Calculations on cubic Al1 Ga1 Pd1 (F-43m) with PBEsol (remark: doubtful: two programs disagree under PBEsol) yield a λep of 0.507.

With PBEsol, we obtain for trigonal Co1 Cu1 In3 (P3m1) ((11-20) plane strained biaxially by +3%, remaining dimensions unchanged) a λep of 0.185 and a mean free path le of conduction electrons at 300 K of 12.94 nm.

With PBEsol, we obtain for cubic Ni1 V3 (Pm-3n) a λep of 0.784 and a mean free path le of conduction electrons at 300 K of 1.604 nm.

With r2SCAN, we obtain for cubic Rh1 Ta3 (Pm-3n) a λep of 0.279 and a mean free path le of conduction electrons at 300 K of 8.571 nm.

Calculations on AgAl (Pmma) with PBEsol yield a λep of 0.291 and a mean free path le of conduction electrons at 300 K of 18.50 nm.

Calculations on antiperovskite SnY3C with PBEsol (remark: doubtful: two programs disagree under PBEsol) yield a λep of 0.221.

Calculations on orthorhombic Au1 Pt1 (Pmmn) with PBEsol yield a λep of 0.292 and a mean free path le of conduction electrons at 300 K of 13.25 nm.

With r2SCAN, we obtain for Zr3MoPd2Si3 (Amm2) (remark: doubtful) a λep of 0.524 and a mean free path le of conduction electrons at 300 K of 3.698 nm.

Calculations on Sc3GaO (Pmmm) with r2SCAN (remark: doubtful) yield a λep of 0.310 and a mean free path le of conduction electrons at 300 K of 5.905 nm.

With r2SCAN, we obtain for ZrNi4Cu (F-43m) (remark: doubtful) a λep of 0.173.

Calculations on orthorhombic B1 Os1 (Immm) with r2SCAN yield a λep of 0.319 and a mean free path le of conduction electrons at 300 K of 12.42 nm.

Calculations on orthorhombic ordered PdGe0.5Si0.5 (Pmc2_1) (in the Ni2GeSi lattice) with r2SCAN yield a λep of 0.245 and a mean free path le of conduction electrons at 300 K of 16.50 nm.

With PBEsol, we obtain for orthorhombic Al5 Cu3 (Fmm2) a λep of 0.359 and a mean free path le of conduction electrons at 300 K of 13.45 nm.

With r2SCAN, we obtain for LiRhGa2 (Fm-3m) (remark: doubtful: two programs disagree under PBEsol) a λep of 0.783. In the lab, LiRhGa2 (Fm-3m) shows an electron–phonon coupling constant of 0.52 (polycrystal, by McMillan's formula, inverted McMillan formula from Tc and the Debye temperature).

Calculations on orthorhombic Au1 Ca1 La1 Pd1 (Amm2) (in the CaLaPdCu lattice) with r2SCAN yield a λep of 0.356 and a mean free path le of conduction electrons at 300 K of 6.656 nm.

With r2SCAN, we obtain for orthorhombic Ga1 Pt1 Rh1 Zn1 (Pmmm) a λep of 0.211 and a mean free path le of conduction electrons at 300 K of 24.77 nm.

With r2SCAN, we obtain for HfTi3C4 (Pm-3m) a λep of 0.217 and a mean free path le of conduction electrons at 300 K of 18.77 nm.

With r2SCAN, we obtain for orthorhombic Al2 Rh1 Ru2 Ti1 (Cmmm) a λep of 0.151 and a mean free path le of conduction electrons at 300 K of 22.22 nm.

Calculations on orthorhombic Sc1 Zr3 (Pmm2) (in the YZr3 lattice) with r2SCAN yield a λep of 0.438 and a mean free path le of conduction electrons at 300 K of 3.596 nm.

With PBEsol, we obtain for orthorhombic Ba2 Si1 Zn1 (Amm2) (remark: doubtful) a λep of 0.436 and a mean free path le of conduction electrons at 300 K of 2.511 nm.

Calculations on half-Heusler MgAuSn (F-43m) with PBEsol yield a λep of 0.298 and a mean free path le of conduction electrons at 300 K of 17.14 nm.

With PBEsol, we obtain for orthorhombic Ru1 Ta3 (Cmcm) a λep of 0.267 and a mean free path le of conduction electrons at 300 K of 11.54 nm.

Calculations on cubic Mo1 Rh1 Ta1 V1 (F-43m) with r2SCAN yield a λep of 0.866 and a mean free path le of conduction electrons at 300 K of 1.988 nm.

Calculations on orthorhombic Cu1 Rh2 W1 (Pmmm) with r2SCAN yield a λep of 0.442 and a mean free path le of conduction electrons at 300 K of 8.257 nm.